{"compound": "TbPO4", "space_group": "I41/amd", "method": "r2SCAN+D4", "remark": "without LO-TO splitting", "highest-frequency Γ mode without LO–TO splitting [cm^-1]": 1062, "expt.": "highest zone-centre phonon 1049 cm⁻¹ (zircon, single crystal, 298 K, highest Raman-active mode, B1g internal; 11 of 12 expected Raman modes observed, polarized Raman)"}
{"compound": "tetragonal holmium(III) phosphate", "space_group": "I4₁/amd, #141", "method": "MS2", "remark": "without LO-TO splitting", "highest-frequency Γ mode without LO–TO splitting [cm^-1]": 1054, "expt.": "highest zone-centre phonon 1057 cm⁻¹ (Raman)"}